DFT results

Mg$_2$S$_3$TeZn$_2$ (P3m1, #156) by LDA -> atomic volume 22 Å3/atom
ZrIr2In (P4/mmm) by MACE-MPA-0 (machine-learned potential) -> atomic volume 17 Å3/atom
Ca$_5$Se$_6$Sr (C2/m, #12) by GGA-PBEsol -> atomic volume 26 Å3/atom
Al$_4$FeNi$_3$ (P4/mmm, #123), +1.2% biaxial strain in the (100) plane by SCAN+rVV10 -> atomic volume 12 Å3/atom
AsCo$_2$SiY (I4mm, #107) by r²SCAN -> atomic volume 15 Å3/atom
InSb (P4/nmm, #129) by vdW-DF3-opt1 -> atomic volume 28 Å3/atom [experiment: InSb (F-43m): volume 34.12 Å³/atom (diffraction)]
Co$_2$GeMn (Fm$\bar{3}$m, #225), at 5 GPa by HSE06 -> atomic volume 11 Å3/atom
NbPt2 (I4/mmm) by r²SCAN-L -> atomic volume 16 Å3/atom [experiment: NbPt2 (Immm): volume 15.60 Å³/atom (diffraction)]